Calculated properties

[GGA-PBEsol] ordered In0.6Al0.4P (space group Imm2), Va_Al (q = 0) center, supercell of 30 atoms: avg. 1NN radial relaxation around the defect (+ outward, − inward) = -0.231 Å, max. displacement of host atoms = 0.386 Å
[PBE+D3(BJ)] In3GaSe2S2 (space group P3m1), Cl substituting for Se (next to 3 Ga), under -3% of biaxial strain in the (0001) plane, 12.5% Cl (remark: doubtful: the moment doesn't fit the electron count, so bands are partly filled on this k-mesh): net magnetic moment of the simulation cell (spin only) = 0.556 μ_B, maximum atom-resolved spin moment = 0.060 μ_B
[PW91] InLiO(110) surface (space group P4/mmm), 6.4 Å thick film (remark: doubtful: it includes the strain energy of another functional's geometry): surface energy = 0.4 J/m²
[GGA-PBEsol] HfTe2 (space group Fd-3m): volume = 30 A^3/atom
[GGA-PBE] AlB2N3 (space group Cm), Va_N (q = 0) center (next to 2 B), supercell size: 30 atoms, reference: pure elements: energy of formation = 5.1 eV
[MACE-MPA-0+D3(BJ) (machine-learned potential)] willemite-II Si3N4, Va_N (q = 0) center, 28-atom host supercell, Si-rich regime: energy of formation = 2.5 eV
[GGA-PBEsol] WSnTe4 (space group Imma): volume = 31 A^3/atom
[GGA-PBEsol] Rb2Sn2O3 (space group R-3m): volume = 23 A^3/atom [experiment: volume = 23.07 Å³/atom (diffraction)]
[LDA] Cr, (111) film, ≈7 Å thick, Cr → Mn substitution at the outermost Cr sites (remark: doubtful): average DOS within approximately ±0.2 eV of the Fermi level = 0.951 states/eV per atom, spin polarisation in the vicinity of the Fermi level = 12.32 %, maximum atom-resolved spin moment = 2.430 μ_B
[GGA-PBE] RuNiAgAl2 (space group I4mm), neutral Al-on-Ru antisite, 25-atom cell, from the pure elements: energy of formation = -0.3 eV
[r²SCAN] MnNiCo2Pd12 (space group I4/mmm): average DOS within approximately ±0.4 eV of the Fermi level = 0.932 states/eV per atom, spin polarisation in the vicinity of the Fermi level = -44.84 %, maximum atom-resolved spin moment = 4.065 μ_B
[GGA-PBEsol] TiMnGa2 (space group Pmmm), (110) surface, 6.6 Å film: work function φ = 4.5 eV